r2SCAN+rVV10 predicts that La4SnTe3 in Pm-3m has a magnetic moment per atom of 0.00 μB per atom.

r2SCAN+rVV10 gives a neutral Se vacancy defect in wurtzstannite copper zinc silicon selenide a total magnetic moment change ΔM upon vacancy formation of 0.00 μ_B.

DFT-r2SCAN predicts that ordered Mg0.2Zn0.8S in P3m1 has a modulus of rigidity (G) of 31 GPa and a Young's modulus of 81 GPa.

DFT-r2SCAN predicts that the (001) surface of Ca2Pt6Ge in C2/m has an E_surf of 0.96 J/m^2.

DFT-HSE06 predicts that BaSr3Ti4O12 in Pmm2 has a magnetic moment per atom of 0.00 μB per atom.

DFT-r2SCAN gives the (210) surface of MgPtIn in Pnma a workfunction of 4.18 eV.

r2SCAN+U gives La3Mn2Sb3O14 in R-3m a modulus of rigidity (G) of 82 GPa and a Young's modulus of 212 GPa.

DFT-r2SCAN predicts that Fe6CoGe in R-3m has a modulus of rigidity (G) of 85 GPa and a Young's modulus of 220 GPa.

DFT-r2SCAN gives LiMgAlSe3 in P21 a crystal density of 3.36 g/cm^3, an energy above the lowest-energy combination of other phases of 3 meV per atom and an E_coh of 3.75 eV per atom.

DFT-r2SCAN gives Sr2Si3 in P21/m a formation energy per atom of -0.46 eV per atom.

DFT-r2SCAN predicts that the ordered TaTe0.5S1.5(010) surface in Imm2 (remark: on the S side of (010), next to S) has a r2SCAN activation energy for H2 dissociation from the gas phase of 1.669 eV, an energy of dissociatively adsorbed H2 with adjacent fragments, using the r²SCAN functional of 0.50 eV and a H2 dissociation TS energy (r2SCAN) of 1.67 eV.

DFT-r2SCAN gives K2AgAs in Cmcm a lowest formation energy of an AB + BA antisite defect pair of 1.84 eV.

When SrMnO3 (cubic perovskite, Pm-3m) is measured, the ordered moment is 2.6 μB (for Mn). DFT-r2SCAN predicts that 6H-strontium manganite has a maximum local magnetic moment of 2.39 μ_B, a magnetization of 0.00 T and an energy gain of the FM state over the most stable alternative spin configuration of -97 meV per magnetic atom.

DFT-r2SCAN gives Sr4In2N in I41/amd a formation energy per atom of -0.65 eV per atom.

DFT-r2SCAN predicts that the Rh4GaGe3(3-1-21) surface in R3 has an E_surf of 1.46 J/m^2.

As measured, Na2LiAlF6 (P21/c) has a volume of 10.63 Å³/atom (293 K, diffraction). r2SCAN+rVV10 predicts that simmonsite (Na2LiAlF6) has a cell volume per atom of 10.2 A^3/atom.

DFT-r2SCAN gives Hf2CuN in Cmcm a formation energy per atom of -1.05 eV per atom.

the study of adsorption in HSE06 (starting from r2SCAN's structures) gives the quicklime(100) surface an adsorption energy E_ads of F at the HSE06 level of 1.175 eV.

DFT-r2SCAN predicts that Ti4GeSi3 in P21/m (species: O2) has an exothermicity of the O2 uptake reaction of 9.10 eV per molecule and a relative mass taken up as O2 in the first step of 1.8 %.

Measurements on MoSeS (P3m1) find a band gap of 1.96 eV (film, 1 layer, 13 K, scanning tunnelling spectroscopy). optB86b-vdW gives molybdenum sulfide selenide in P-3m1 a theoretical VBM–CBM gap of 0.69 eV.

DFT-r2SCAN predicts that a dilute Lu solute in HfTa5C5 in C2/m has a dilute heat of solution of Lu of -0.72 eV, an E_sol(Lu) at the solubility limit of 0.08 eV and a relaxation volume of the Lu solute of 2.2 Å^3.

DFT-r2SCAN gives the PbZrO4(111) surface in P2/c (on: cation) an adsorption energy E_ads of NH3 on a surface metal or metalloid cation of -1.62 eV.

DFT-r2SCAN predicts that stillwellite-type BaBAsO5 has a K0 of 84 GPa.

the Bethe-Salpeter equation (on r2SCAN's bands, from HSE06's gap) gives Li5SbO5 in C2/m (gap: HSE06) a first optically allowed excitonic transition energy (using the HSE06 bandgap) of 4.32 eV.